Compound	Space group	experimental value	Method	Mean atomic volume [Å³/atom]
ZnPt₂Li₂Ge₂	Pmm2	-	DFT (PBEsol)	15.0
ordered Mg₀.₅Zn₀.₅F₂	P2₁/c	-	r2SCAN meta-GGA	11.2
PtSiS	Pbca	-	r2SCAN meta-GGA	16.6
Tc3B4C	P-6m2	-	r2SCAN meta-GGA	9.2
Os₂B₃	P6₃/mmc	-	r²SCAN+rVV10	9.5
BaPdB2O5	C2	-	r2SCAN meta-GGA	13.8
AlScF₆	R3̄	-	r2SCAN meta-GGA	13.0
ZrTl₂S₃	P2₁/m	volume = 25.30 Å³/atom (293 K, diffraction)	r2SCAN meta-GGA	26.1
OsPdSb₂Se₂	P2₁	-	DFT (PBEsol)	20.2
AlB3O6	Iba2	-	r²SCAN+rVV10	9.2
Th₄Si₃Te₂	P3̄m1	-	DFT (PBEsol)	26.3
TlSb₂O₃I	R3	-	r²SCAN+rVV10	25.3